DFT results

crystal & symmetry & system & functional & remark & refr. index & birefringence Δn & experimental value \\
\hline
rutile magnesium difluoride & No. 136 & r2SCAN-optimized structure & r2SCAN with independent particles and r2SCAN's gap, at 589 nm & - & 1.40 & 0.0140 & refractive index = 1.384 (middle of the visible), size of the birefringence = 0.012 (single crystal, at 589.3 nm) \\
Sr2AlNbO6 & Fm-3m & - & revPBE+D3 & of the electrons alone, at long wavelengths & 2.14 & 0.000 & - \\
BiCu$_{3}$O$_{2}$(SeO$_{3}$)$_{2}$Cl francisite & - & - & DFT-LDA & of the electrons alone, at long wavelengths & 3.02 & 0.843 & - \\
cubic boron nitride & - & crystal structure from r2SCAN with D4 dispersion & r2SCAN meta-GGA & of the electrons alone, at long wavelengths & 2.11 & 0.000 & refractive index = 2.117 (zincblende, visible range); BN (hexagonal layered (hBN), P63/mmc): size of the birefringence = 0.9 (single crystal, at 250 nm, optically negative, imaging spectroscopic ellipsometry) \\
Y-211 & No. 62 & - & DFT (PBE) & of the electrons alone, at long wavelengths & 2.50 & 0.468 & - \\
gallium mononitride & - & - & r2SCAN0 & of the electrons alone, at long wavelengths & 2.21 & 0.0297 & refractive index = 2.33 (hexagonal, at 1240 nm, at 1 eV) \\
rutile ZnF2 & P42/mnm & - & HSE06 hybrid DFT & of the electrons alone, at long wavelengths & 1.51 & 0.0316 & refractive index = 1.497 (rutile, single crystal) \\
barium magnesium tetrafluoride & No. 36 & - & r2SCAN+D3 & of the electrons alone, at long wavelengths & 1.50 & 0.0271 & refractive index = 1.4674 (single crystal, greatest principal value) \\
antifluorite dimagnesium stannide & - & r2SCAN-optimized structure & HSE06 hybrid DFT & on the structure from r²SCAN, of the electrons alone, at long wavelengths & 3.96 & 0.000 & refractive index = 4.2 (at 550 nm, approximate value) \\
sodium iodide & No. 225 & structure relaxed with r2SCAN+rVV10 & DFT (PBEsol) & on the structure from r²SCAN+rVV10, of the electrons alone, at long wavelengths & 1.87 & 0.000 & refractive index = 1.85 (single crystal) \\
double perovskite lanthanum magnesium titanate & - & - & PBE+D3 & of the electrons alone, at long wavelengths & 2.28 & 0.0339 & - \\
rocksalt calcium monosulfide & - & - & B3LYP & of the electrons alone, at long wavelengths & 2.09 & 0.000 & - \\
cubic dimagnesium silicide & - & - & r2SCAN meta-GGA & of the electrons alone, at long wavelengths & 3.57 & 0.000 & refractive index = 4 (at 550 nm, approximate value) \\
indium monobromide & No. 63 & - & DFT-LDA & of the electrons alone, at long wavelengths & 3.15 & 0.552 & - \\
chalcopyrite CdSnP2 & I-42d & - & PBE+D3 & of the electrons alone, at long wavelengths & 3.56 & 0.0769 & refractive index = 3.1 (chalcopyrite, at 1600 nm) \\
lithium iodate & No. 173 & r2SCAN-optimized structure & r2SCAN with independent particles and HSE06's gap, at long wavelengths & - & 1.92 & 0.209 & refractive index = 1.86 (single crystal), size of the birefringence = 0.15 (α, single crystal, approximate, no - ne) \\